Computed values

Calculations on the VCo2Si3 (11-20) surface in R3m (t_film = 7.5 Å) with HSE yield a density of states within about 0.2 eV of the Fermi level of 0.370 states/eV per atom.
Calculations on Hf substituting for Sc in BaScAu in P4/nmm (1 in 8) with vdW-DF2 yield a density of states within about 0.4 eV of the Fermi level of 1.218 states/eV per atom.
Calculations on the V_Rh^{0} defect in Zr5Rh2Pt in Fmmm (pure-element reservoirs, 32-atom supercell) with GGA-PBEsol yield a formation energy of 1.78 eV.
With HSE, we obtain for the In_Al defect (site 1 of 5) in ScAl5N6 in P3m1 (1 in every 20 substituted) a calculated widest gap near the Fermi level of 4.319 eV and a calculated gap between filled and empty levels of 4.319 eV.
With r²SCAN, we obtain for the Nb_Hf defect (site 1 of 3) in Hf5Rh4Zn in P4/mmm (1 in every 20 substituted) a density of states within about 0.4 eV of the Fermi level of 0.715 states/eV per atom.
With PBEsol+DMFT, we obtain for CoCrP2 in P2_1/m a largest lasting moment of a d shell in the paramagnet of 0.325 μB and a largest instantaneous moment of a d shell of 1.902 μB.
Calculations on the (010) surface of CdHgZnSe3 in Cm (6.3 Å film) with SCAN+rVV10 yield an ionization energy of 5.76 eV.
In the lab, Ca3Ag2Al7 (R-3m) shows a = 5.614, c = 26.788 Å (diffraction). With r²SCAN, we obtain for Ca3Ag2Al7 in R-3m a lattice constant a of 5.603 Å and a lattice constant c of 26.72 Å.
Calculations on Mg2GaBiN4 in Pmc21 with optB88-vdW (remark: doubtful: it includes the strain energy of another functional's geometry) yield a formation energy of -0.42 eV per atom.
With vdW-DF-cx, we obtain for the V_O^{0} defect (site 8 of 8) in BiTeO4 in Cc (24 atoms per supercell) a calculated widest gap near the Fermi level of 1.719 eV and a calculated gap between filled and empty levels of 1.719 eV.
Calculations on the (100) surface of Y3Ir in Pnma (7.2 Å film) with TM (remark: doubtful: it includes the strain energy of another functional's geometry) yield a surface energy of 1.46 J/m².
With GGA-PBEsol, we obtain for the Ba4MgIn (110) surface in P4/mmm (t_film = 12.0 Å) (remark: doubtful) a density of states within about 0.2 eV of the Fermi level of 1.167 states/eV per atom.